DFT results

| Compound | Space group | System | Theory | Remark | Calculated band gap [eV] | observed |
|---|---|---|---|---|---|---|
| orthorhombic AgCNS | Pnnm, no. 58 | - | r²SCAN | - | 2.74 | AgCNS (C2/c): band gap = 3.4 eV (powder, nanostructure, diffuse reflectance) |
| DyNiIn2 | Cmcm | (001) surface, 3.7 Å film | PBEsol+DMFT | 4f levels left out | 0.00 | - |
| ordered TiSnS$_{0.5}$Se$_{3.5}$ | Cm, no. 8 | sheet, 1 layer | r2SCAN+D3(BJ) | - | 0.00 | - |
| AsBaF(001) surface | Cmcm, no. 63 | 8.7 Å film | HISS+SOC | - | 0.00 | - |
| At$_{2}$CLu$_{2}$ | P$\bar{3}$m1, no. 164 | sheet, 1 layer | OFR2 | - | 0.24 | - |
| Mg$_{2}$SSe$_{2}$Zn(100) surface | Cmc2$_{1}$, no. 36 | 18.5 Å film | r²SCAN | - | 3.21 | - |
| GeRh$_{2}$Zn(110) surface | Fm$\bar{3}$m, no. 225 | 8.4 Å film | HSE12s | - | 0.00 | - |
| CsGaH$_{2}$ | P2$_{1}$/m, no. 11 | - | RS-DDH | - | 1.61 | - |
| AgAu$_{3}$Mg$_{2}$Sr$_{2}$Zn$_{2}$ | C2, no. 5 | - | PBEsol | - | 0.00 | - |
| Al$_{5}$AuLaPt(100) surface | Imm2, no. 44 | 8.3 Å film | PBEsol | - | 0.00 | - |
| AlRh$_{5}$ | - | (101) film, about 11 Å thick ({331} on the underlying cubic axes), with Co for the outermost Rh | HSE06 | - | 0.00 | - |
| GeH$_{6}$Sr | R$\bar{3}$m, no. 166 | - | revM06 | - | 3.23 | - |
| YNbSn | P4/nmm | (100) surface, 10.4 Å film | HISS | - | 0.00 | - |
| MoNi$_{5}$(10$\bar{1}$0) surface | P$\bar{6}$2m, no. 189 | 3.8 Å film | r²SCAN | - | 0.00 | - |
| InMgPt$_{2}$(100) surface | I4/mmm, no. 139 | 6.2 Å film | HSE06 | - | 0.00 | - |
| Cr(111) surface | Pm$\bar{3}$n, no. 223 | 4.2 Å film | PBEsol+DMFT | - | 0.00 | bulk Cr (phase not stated): band gap = 0 eV (metallic, no gap) |
| GeMoRu(11$\bar{2}$0) surface | P$\bar{6}$m2, no. 187 | 6.3 Å film | HSE06 | - | 0.00 | - |
| CsMnBr3 | P63/mmc | (10-10) surface, 6.5 Å film | HSE06 | not the ground state | 4.05 | - |
| As$_{2}$CuPd$_{7}$(100) surface | I4/mmm, no. 139 | 7.9 Å film | PBEsol | - | 0.00 | - |
| Ru2PtCuAl2 | P4/mmm | (110) surface, 8.5 Å film | HSE06 | - | 0.00 | - |
| Ca$_{6}$S$_{5}$(010) surface | C2/m, no. 12 | 17.9 Å film | HSE06 | - | 1.03 | - |
| SrZnAsF | - | (100) film, about 8 Å thick, with Bi for the outermost As | HSEsol | - | 0.67 | - |
| Br$_{4}$ClI$_{3}$ | Imm2, no. 44 | - | HSE06+D3(BJ) | - | 2.06 | - |
| Hf2Zr3Se4Te6 | Cm | sheet, 2 layers | vdW-DF3-opt2 | - | 0.00 | - |
| Ca$_{2}$H$_{6}$Ru(111) surface | Fm$\bar{3}$m, no. 225 | 8.2 Å film | r²SCAN | - | 2.91 | - |
| LuTeH | P-6m2 | (11-20) surface, 9.6 Å film | HSE06 | - | 2.11 | - |
| Cd$_{2}$Nb$_{2}$O$_{7}$ | C2/m, no. 12 | - | DD-r2SCANH | - | 5.77 | - |
| BaLi$_{2}$SSe$_{2}$SiTe | Cm, no. 8 | - | HSE12s | - | 2.33 | - |
| ordered Mg$_{0.25}$Zn$_{0.75}$S$_{0.25}$Se$_{0.75}$(010) surface | Cm, no. 8 | 4.0 Å film | HSE06 | - | 3.90 | - |
| FeCoNi | - | (001) film, about 11 Å thick (on the ordered crystal's own axes), with Al for the outermost Fe | HSE06 | - | 0.00 | - |
| Ge$_{2}$Ru$_{2}$Y | I4/mmm, no. 139 | - | HSE06 | - | 0.00 | - |
| ZrNbO4 | I41md | (110) surface, 4.8 Å film | HSE06 | doubtful | 1.31 | - |